DFT results

crystal  space group  case  expt.  functional  cell volume per atom [A^3/atom]
Au8SnSi  P-42m, tetragonal  -  -  vdW-DF3-opt1  19.5
ZrCoNiZn  F-43m, cubic  -0.5% uniaxial strain parallel to [111]  -  GGA-PBEsol  13.4
SrGa2  I41/amd  -  -  LDA  23.7
AlLa2  C2/c, monoclinic  -  -  GGA-PBEsol  27.8
Cd3ZnS3Te  P3m1, trigonal  biaxially strained by -1.5% in the (0001) plane  -  Stillinger-Weber (force field)  24.9
CsBrF6  R-3m, rhombohedral  -  CsBrF6 (R-3): volume = 17.48 Å³/atom (diffraction)  revTPSS  19.5
Na2InPS4  I-42m, tetragonal  -  -  PET-OMat-S (machine-learned potential)  25.5
SrCuO6I  P312  +0.75% uniaxial strain along [1-100]  -  GGA-PBEsol  13.6
PtPd  Pmmn, orthorhombic  -  -  BEEF-vdW  15.8
LaNi3Cu2  Cmmm, orthorhombic  -  -  GGA-PBEsol  14.1
LaAl2C2  P-3m1, trigonal  -  -  r²SCAN+D3(BJ)  13.9
IrPt5Ni3  P31m, trigonal  -  -  HSE06  14.1
Na2CdSnS4  I-4, tetragonal  -  -  GGA-PBEsol  26.3
Pb2HgSn3Se6  C2/m, monoclinic  -2% uniaxial strain parallel to [010]  -  r²SCAN  27.9
Ge2N2S  I4/mmm, tetragonal  -  -  SG4  15.7
Ba2SrHf2O7  I4/mmm, tetragonal  -  -  r²SCAN  15.5